{"formula": "MgTiRuIr", "sg": "#216", "xc": "r²SCAN", "V/N [A^3/atom]": 14.5}
{"formula": "BaIr2B2", "sg": "Fddd", "xc": "MACE-MPA-0 (machine-learned potential)", "B0 [GPa]": 151}
{"formula": "NaNbOCl4", "sg": "#5", "xc": "BEEF-vdW", "lowest Γ-point phonon frequency excluding acoustic modes (imaginary reported as negative) [cm^-1]": 51.40}
{"formula": "CsRbH4P2", "sg": "#6", "xc": "HSE", "theoretical smallest valence-to-conduction band gap at the same k-point [eV]": 2.912, "reciprocal of the direction-averaged inverse hole effective mass [m_e]": 0.789}
{"formula": "Pb3SnSTe3", "sg": "#160", "case": "+1% strain applied along the [0001] axis", "xc": "AM05", "strain energy [meV atom⁻¹]": 0.414, "tension-positive uniaxial stress [GPa]": 0.419}
{"formula": "Au2AgGa", "sg": "#139", "case": "lattice fixed to that of Pt2AgGa", "xc": "GGA-PBEsol", "remark": "doubtful", "⟨vF⟩ [10⁵ m/s]": 11.51}
{"formula": "ZnGaAlSeTe3", "sg": "#1", "xc": "HSE12", "B0 [GPa]": 35}
{"formula": "Ca4Cl3FAt4", "sg": "#121", "xc": "r2SCAN+D3(BJ)", "theoretical band gap [eV]": 3.69}
{"formula": "CaCuPtSi2", "sg": "#119", "case": "(001) in-plane biaxial strain of -1.2%", "xc": "HSE", "V/N [A^3/atom]": 16.6}
{"formula": "Pb2MnTeO6", "sg": "#225", "xc": "PBEsol+U", "remark": "not the ground state; doubtful", "reciprocal of the direction-averaged inverse hole effective mass [m_e]": 0.666}
{"formula": "Cu3Au-type Pt3Pb", "experiment": "volume 16.71 Å³/atom (diffraction)", "xc": "HSE", "V/N [A^3/atom]": 17.0}
{"formula": "gupeiite (triiron silicide)", "case": "uniaxial [001] strain of -2.4%, laterally clamped", "experiment": "unstrained Fe3Si (Fm-3m): ordered moment 2.2 μB (for Fe)", "xc": "MVS", "density of states N(E) averaged over approximately EF ± 0.2 eV [states/eV per atom]": 0.710, "⟨vF⟩ [10⁵ m/s]": 4.140, "spin polarisation of the electronic states near the Fermi level [%]": -49.79, "largest atomic spin magnetic moment [μB]": 2.692}
{"formula": "BiSF", "sg": "#186", "xc": "r²SCAN", "lowest Γ-point phonon frequency excluding acoustic modes (imaginary reported as negative) [cm^-1]": 28.13, "lattice thermal conductivity at 300 K, averaged over x, y and z [W m-1 K-1]": 2.701, "phonon thermal conductivity perpendicular to the c-axis at 300 K [W m-1 K-1]": 3.438, "phonon thermal conductivity along the c-axis at 300 K [W m-1 K-1]": 1.227, "κl,avg (300 K, no isotope scattering) [W m-1 K-1]": 2.701}
{"formula": "MoNiGe2", "sg": "P4mm", "case": "on the lattice of MoNiCu2", "xc": "GGA-PBEsol", "⟨vF⟩ [10⁵ m/s]": 4.134, "intraband plasma frequency ωp (isotropic average) [eV]": 5.757, "ab-plane unscreened plasma frequency [eV]": 6.585, "unscreened plasma frequency along c [eV]": 3.566, "direction-averaged ρλ [10⁻¹⁶ Ω m²]": 8.739, "in-plane ρλ product [10⁻¹⁶ Ω m²]": 6.933}
{"formula": "Gd2In", "sg": "#194", "xc": "GGA-PBEsol", "total magnetic moment per atom [Bohr magnetons per atom]": 5.00}
{"formula": "ditungsten boride", "sg": "#140", "case": "(110) in-plane biaxial strain of -1.5%", "experiment": "unstrained W2B (I4/mcm): volume 12.26 Å³/atom (diffraction)", "xc": "GGA-PBEsol", "V/N [A^3/atom]": 11.9}